Experiment gives unstrained TiO2 (P42/mnm) a volume of 10.41 Å³/atom (diffraction). Calculations on rutile TiO₂ ((001) plane strained biaxially by -0.75%) with Buckingham (force field) yield a volume of 10.0 Å3/atom.
Experimentally, Ge (P43212) has a bulk modulus of 76 GPa (Ge-III, st12, pressure derivative fixed at 5, compression). With GFN1-xTB (tight binding), we obtain for Ge-III a bulk elastic modulus of 59 GPa.
Calculations on ZnIn₂SnO₆ in P-6m2, #187 with PBEsol+D3(BJ) yield a volume of 12.5 Å3/atom.
With PBEsol, we obtain for SiC₃ in P-4m2, #115 ((001) plane strained biaxially by +3%) a strain energy per atom of 25.28 meV atom⁻¹ and a mean in-plane stress σ∥ (positive = tensile) of 16.61 GPa.
With PBEsol, we obtain for Ba₂LaRuO₆ in P-1, #2 (uniaxially strained by +2% along [100], zero transverse strain) a magnetic moment of 0.30 μ_B/atom.
With AM05, we obtain for PtNi₃ in C2/m, #12 (spin-restricted) a total energy relative to the FM-initialised calculation of 42.40 meV per Ni atom.
Calculations on PrPd₂Sb₂ in I4/mmm, #139 with MACE-MPA-0 (machine-learned potential) yield a volume of 23.0 Å3/atom.
With PET-OMAD-S (machine-learned potential), we obtain for Sr₂NbTiO₆ in P4/mmm, #123 a volume of 12.4 Å3/atom.
Calculations on Al₂PAs in P-4m2, #115 with PET-OMAD-S+D3(BJ) (machine-learned potential) yield a second-order elastic constant C44 of 50.68 GPa, a ν_VRH of 0.293, an empirically predicted hardness HV of 5.763 GPa, a longitudinal wave speed cL in a polycrystal of 6.436 km s⁻¹, a vt (polycrystal) of 3.480 km s⁻¹ and a θD from elastic constants of 418.8 K.
Calculations on TiPtSi in F-43m with LDA yield an E_form of -0.98 eV per atom.
Calculations on Mn₂SeTe in C222, #21 (uniaxial strain ∥ [001]: +2%) with MACE-MPA-0+D3(BJ) (machine-learned potential) (remark: doubtful) yield a strain energy per atom of 0.988 meV atom⁻¹ and a uniaxial tensile stress (negative in compression) of 0.569 GPa.
Calculations on NiAg₂Al₃ in P4/mmm, #123 ((001) plane strained biaxially by +1.5%) with PBE yield an a of 2.998 angstrom, a c of 10.11 angstrom, a calculated density of 6.497 g/cm^3, a ⟨dNN⟩ of 2.662 angstrom, a shortest Al–X distance (X in the first shell) of 2.518 angstrom and a distance from Al to its farthest first-shell neighbor of 2.998 angstrom.
With r²SCAN, we obtain for Mg₂SnSiN₄ in C2, #5 ((001) plane strained biaxially by +1.2%) a hole eff. mass (directional harmonic avg.) of 4.083 m_e, a strain energy per atom of 2.990 meV atom⁻¹ and a mean in-plane stress σ∥ (positive = tensile) of 3.429 GPa.
Calculations on GaAlAs₂ in P3m1, #156 ((0001) plane strained biaxially by +1.2%) with GFN1-xTB (tight binding) yield a strain energy per atom of 2.679 meV atom⁻¹ and a mean in-plane stress σ∥ (positive = tensile) of 1.529 GPa.
Calculations on Ni₂Si₂O₇ in C2/m, #12 with r²SCAN yield a max. atomic spin moment ms of 1.190 μB.
With PBEsol, we obtain for MoSi2-type AlAu₂ a calculated density of 14.45 g/cm^3, a ⟨dNN⟩ of 2.721 angstrom, an a of 3.322 angstrom, a c of 8.763 angstrom and a ⟨dNN⟩ (Al site, 10-fold coordination) of 2.779 angstrom.
Calculations on W2S3Se in P3m1 with rev-vdW-DF2 yield an a of 3.203 angstrom, a c of 12.59 angstrom, a calculated density of 8.057 g/cm^3 and a ⟨dNN⟩ of 2.439 angstrom.
Experiment gives Li6TeO6 (R-3) a = 7.922, c = 6.956 Å (diffraction). Calculations on Li₆TeO₆ in R-3, #148 with PBE (remark: doubtful) yield a c of 13.66 angstrom and a ⟨dNN⟩ (Te site, 6-fold coordination) of 1.957 angstrom.
Calculations on CSiO₄ in I4₁md, #109 with r²SCAN (remark: doubtful: it includes the strain energy of another functional's geometry) yield an E_form of -1.96 eV per atom.
Measurements on GaSb (F-43m) find a density of 5.6137 g/cm³ (single crystal, 298 K). With r²SCAN, we obtain for GaSb in P6/mmm a calculated density of 6.606 g/cm^3, a ⟨dNN⟩ of 2.887 angstrom, an a of 3.102 angstrom, a c of 5.774 angstrom and a ⟨dNN⟩ (Ga site, 8-fold coordination) of 3.049 angstrom.
In the lab, unstrained NbP (non-centrosymmetric tetragonal, I41md) shows a band gap of 0 eV (metallic, no gap). With PBEsol, we obtain for NbP in I4₁md, #109 ((100) plane strained biaxially by -1.6%) a theoretical band gap of 0.00 eV.
Calculations on LaSn₂Pb in P4/mmm, #123 with LAK yield a N(E) within ~0.2 eV of EF of 0.568 states/eV per atom.
With rigid-ion Morse (force field), we obtain for MgZnO2 in R-3m (-2% uniaxial strain along [0001]) a strain energy per atom of 3.259 meV atom⁻¹ and a uniaxial tensile stress (negative in compression) of -5.552 GPa.
With PET-MAD-S 1.6 (machine-learned potential), we obtain for Pd₂Mg₃ in P-3m1, #164 a volume of 18.6 Å3/atom.